Sc2PdCu (Fm-3m); optB86b-vdW; E_f -0.60 eV per atom
LiScTaCoCu2Al3 (Pm), biaxially strained by +0.8% in the (001) plane; PET-MAD-S 1.6 (machine-learned potential); E(ε) − E(0) 0.954 meV per atom; mean in-plane stress σ∥ (positive = tensile) 1.255 GPa
NaAg2InCl6 (R3); r2SCAN; E_f -1.23 eV per atom
ScZrBi (I4/mmm), -4.5% biaxial strain in the (110) plane; LDA (VWN); density of states within about 0.2 eV of the Fermi energy 1.028 states/eV per atom
Ta2Ag9Ni (I4/mmm), ordering with I4/mmm symmetry, 56% of pairs unlike; r2SCAN; density 11.39 g/cc; average nearest-neighbor distance 2.693 Å; cell length a 6.877 Å; length of lattice vector c 17.15 Å
CCl2OS (P2_1/c); HSE06+D3(BJ); bulk modulus K 7 GPa
PbGeSi4N8 (I-4), [100]–[001] shear strain: +3%; HSE06 (remark: doubtful); hole eff. mass (directional harmonic avg.) 1.374 mₑ
Sr4PbSeI2 (P2/m); MS1 (remark: doubtful: the gap is so narrow that the bands may be crossed or inverted); theoretical VBM–CBM gap 0.12 eV
MgCdZnSe3 (P6_3mc), external pressure of 1.5 GPa; PBEsol; atomic volume 24.8 Å^3/atom
VPb2 (P6_222); r2SCAN (remark: not the ground state); density of states within about 0.2 eV of the Fermi energy 1.119 states/eV per atom; degree of spin polarisation around EF 53.87 %; largest on-site spin moment 3.175 μ_B
Ti6Sc2N (P-3m1); HSE06; E_f -0.42 eV per atom
Mn2FePb3 (Cmmm); HSE06; theoretical VBM–CBM gap 0.00 eV
SbSeO (I4/mmm); r2SCAN (remark: doubtful: the gap is so narrow that the bands may be crossed or inverted); theoretical Eg^dir 0.249 eV
Ga4BPAs4 (Imm2), biaxially strained by +1% in the (100) plane; BLYP; E(ε) − E(0) 1.978 meV per atom; mean in-plane stress σ∥ (positive = tensile) 1.384 GPa
Sc5CoGa4 (P4/mmm); SevenNet-0 (machine-learned potential); bulk modulus K 76 GPa
C34H24Te2 (C2/c); HSE06+D3(BJ); theoretical Eg^dir 0.986 eV; hole eff. mass (directional harmonic avg.) 1.114 mₑ
NiAgSn8 (C222); r2SCAN; atomic volume 24.3 Å^3/atom
CrSCl (P3m1); rev-vdW-DF2; largest on-site spin moment 2.914 μ_B; MAE (positive for easy axis) 0.019 meV per atom; magnetocrystalline anisotropy energy density (positive for an easy axis) 0.156 MJ/m³; orbital moment m_orb of the most strongly magnetic element -0.018 μ_B
CuGa4AlTe8 (P-42m), -1.5% [001] uniaxial strain; PBEsol; energy at which optical absorption first reaches 10 per micrometre 1.399 eV; spectral reflectance at 589 nm 38.31 %; n at 589 nm 3.904; imaginary refractive index (589 nm) 1.124; n at 193 nm 1.240; imaginary refractive index (193 nm) 2.245
CSe2 (Cmce), at 0.5 GPa; DD-r2SCANH; theoretical VBM–CBM gap 3.85 eV
Ta5W2 (C2/m), biaxially strained by -0.5% in the (001) plane; r2SCAN; density of states within about 0.2 eV of the Fermi energy 0.873 states/eV per atom; E(ε) − E(0) 1.038 meV per atom; mean in-plane stress σ∥ (positive = tensile) -1.907 GPa
ordered Cs0.5Li1.5S (P-4m2); r2SCAN; atomic volume 23.7 Å^3/atom
ordered PbS0.75Se0.25 (Pmm2); rev-vdW-DF2; hole eff. mass (directional harmonic avg.) 0.252 mₑ
beta-GaSe (P6_3/mmc), -2% [11-20] uniaxial strain; HSE06+D3; theoretical VBM–CBM gap 2.11 eV [measured: unstrained GaSe (P63/mmc): band gap = 2.01 eV (295 K, photoluminescence peak)]
C7H4Br2Se (P2_1/m); rVV10 (remark: doubtful); electron effective mass 1.21 mₑ
C10H24Cu2N4O8 (P-1); HSE06+D3(BJ) (remark: not the ground state; doubtful); hole eff. mass (directional harmonic avg.) 2.761 mₑ
Fe7Pd9 (I4/mmm), +0.5% biaxial strain in the (110) plane; PBEsol (remark: not the ground state); strain perpendicular to the (110) plane -0.470 %
Ba3Ta2O3S4 (P6_3); r2SCAN+rVV10; density of states within about 0.4 eV of the Fermi energy 0.284 states/eV per atom
ordered Ta0.25Nb0.75As (Cm); r2SCAN; mean distance d_avg of the 6 nearest atoms from the As site 2.625 Å
BaAgAlGa2 (Imm2), on the lattice of BaAgInGa2; rMS-RPBEl; density of states within about 0.2 eV of the Fermi energy 0.422 states/eV per atom
ScGaInYN4 (Pm); PBEsol; bulk modulus K 137 GPa
Cr5NiS8 (P2/m); PET-OMat-S (machine-learned potential); E_f -0.64 eV per atom